First-principles data

sodium sulfate (Na2SO4) [P-3m1] was studied in r2SCAN+rVV10, where its enthalpy of formation equals -1.98 eV atom⁻¹. When Na2SO4 (orthorhombic, Fddd) is measured, the formation enthalpy is -1389.5 kJ/mol (298 K).

Within r2SCAN+D4, ZnW2O5Cl4 [I-4m2] is found to have an enthalpy of formation of -1.85 eV atom⁻¹.

InRbC2O6 [R-3] (temperature: 300) was studied in Boltzmann equation in PET-MAD, on a structure that the potential relaxed and DFT didn't, where its relative coherence contribution to the lattice thermal conductivity at room temperature (BTE, machine-learned potential) equals 13 %, its 4ph share of the total scattering rate of heat-carrying phonons at room temperature (phonon BTE with an ML potential) equals 26 % and its MFP below which phonons contribute 50% of κ_lat at room temperature (ML potential, BTE) equals 12.9 nm.

Within HSE, BiMgSrH [P-3m1] is found to have a calculated minimum vertical gap between the valence and conduction bands of 1.68 eV.

Within r2SCAN, of the electrons alone, at long wavelengths, Ti2HoNaO6 [Pmc2_1] is found to have a real part of the refractive index of 2.296 and a double refraction of 0.057.

SrSiN2 [R-3m] was studied in r²SCAN, where its enthalpy of formation equals -0.60 eV atom⁻¹.

Within r²SCAN, Heusler SnNi2Sc [Fm-3m] is found to have a hyperbolic bandwidth of 0.00 eV, a CIELAB chroma of 15, a CIE L* of 72, a red–green coordinate a* of 13, a colour coordinate b* of 7 and a minimum plasma energy over polarizations of 4.01 eV.

Within r²SCAN, ordered Rb0.5K0.5GeI3 [P1] is found to have an enthalpy of formation of -0.88 eV atom⁻¹.

Within r²SCAN, tetragonal diiron boride is found to have an enthalpy of formation of -0.24 eV atom⁻¹. In experiments on it, the formation enthalpy is -71.13 kJ/mol, or -0.2457 eV/atom (298 K).

Zn2SrP2 [P-3m1] was studied in HSE, where its calculated minimum vertical gap between the valence and conduction bands equals 1.82 eV. Measurements on Zn2SrP2 (P-3m1) find a smallest direct gap of 1.89 eV (powder, diffuse reflectance).

marcasite-type OsAs2 was studied in HSE, where its calculated minimum vertical gap between the valence and conduction bands equals 1.59 eV.

Within r²SCAN, CsCl3 [R-3m] is found to have a mass per unit volume of 3.07 g/cm3, an E_compound − E_competing phases of 8 meV atom⁻¹ and an E_coh per atom of 2.39 eV atom⁻¹.

Within GGA-PBEsol, CaTl2Pb [P4/mmm] (wavelength: 532, thickness: 10) is found to have a minimum plasma energy over polarizations of 7.32 eV, a principal plasma energy ratio ħω_p,mid/ħω_p,max of 1, a reflectance at 532 nm of 80 %, a localized surface plasmon resonance quality factor −ε_1/ε_2 at 532 nm of 1.80, a CIE L* of 92 and a red–green coordinate a* of -1.

Ge2TeI2 [P-3m1] was studied in r²SCAN, where its optical dielectric constant equals 13.60.

Al3Mn2Th [P6/mmm] was studied in r²SCAN, where its mass per unit volume equals 6.45 g/cm3, its E_compound − E_competing phases equals -35 meV atom⁻¹, its E_coh per atom equals 4.27 eV atom⁻¹ and its DOS(E_F) equals 0.50 per eV per atom.

Within r2SCAN, averaged at 300 K, MnMgSeS [P4/nmm] is found to have an average hole effective mass of 0.39 m₀.